Calculations on Ga4Al2P3As3 in Pm with PET-OMat-S (machine-learned potential) yield a Hill-averaged shear modulus G_H of 43.16 GPa, a Young's modulus (Voigt–Reuss–Hill average) of 107.1 GPa, a Poisson's ratio (Hill) of 0.241, a H_V (empirical estimate) of 6.517 GPa, an isotropic aggregate V_P of 5.586 km s⁻¹ and a v_t (polycrystal) of 3.264 km s⁻¹. In experiments on BaZrO3 (Pm-3m), the shear modulus is 97.2 GPa (polycrystal, 96% dense, 298 K), the Young's modulus is 240.5 GPa (polycrystal, 96% dense, 298 K) and the Poisson's ratio is 0.237 (polycrystal, 96% dense, 298 K). With CHGNet 0.3.0 (machine-learned potential), we obtain for cubic BaZrO3 a Hill-averaged shear modulus G_H of 69.09 GPa, a Young's modulus (Voigt–Reuss–Hill average) of 179.6 GPa, an elastic tensor component C11 of 282.1 GPa, an elastic tensor component C12 of 82.79 GPa, an elastic tensor component C44 of 53.87 GPa and a Poisson's ratio (Hill) of 0.299. With PET-OMat-S (machine-learned potential), we obtain for Fe2 Ni1 Sn1 in Ama2 a Hill-averaged shear modulus G_H of 65.74 GPa and a Young's modulus (Voigt–Reuss–Hill average) of 165.6 GPa. Calculations on Mg4 O5 Zn1 in I4/mmm with rigid-ion Morse (force field) yield a Hill-averaged shear modulus G_H of 102.9 GPa, a Young's modulus (Voigt–Reuss–Hill average) of 257.5 GPa, an elastic tensor component C11 of 311.7 GPa, an elastic tensor component C12 of 94.78 GPa, an elastic tensor component C13 of 108.5 GPa and an elastic tensor component C33 of 300.7 GPa. With PET-OMat-S (machine-learned potential), we obtain for Ir2 Ni1 Pt1 Si4 in Pm a Hill-averaged shear modulus G_H of 88.11 GPa and a Young's modulus (Voigt–Reuss–Hill average) of 229.3 GPa. With MACE-MPA-0 (machine-learned potential), we obtain for Fe1 Mg1 O8 Ti4 in F-43m a Hill-averaged shear modulus G_H of 35.97 GPa, a Young's modulus (Voigt–Reuss–Hill average) of 101.3 GPa, an elastic tensor component C11 of 211.6 GPa, an elastic tensor component C12 of 169.6 GPa, an elastic tensor component C44 of 51.56 GPa and a Poisson's ratio (Hill) of 0.408. With MACE-MPA-0 (machine-learned potential), we obtain for Ni2InAl3 in Fmm2 a Hill-averaged shear modulus G_H of 46.66 GPa and a Young's modulus (Voigt–Reuss–Hill average) of 120.5 GPa. With SevenNet-l3i5 (machine-learned potential), we obtain for N8 Pb3 Si3 in R3 a Hill-averaged shear modulus G_H of 38.08 GPa, a Young's modulus (Voigt–Reuss–Hill average) of 105.0 GPa, an elastic tensor component C11 of 187.3 GPa, an elastic tensor component C12 of 101.0 GPa, an elastic tensor component C13 of 128.5 GPa and an elastic tensor component C33 of 213.5 GPa.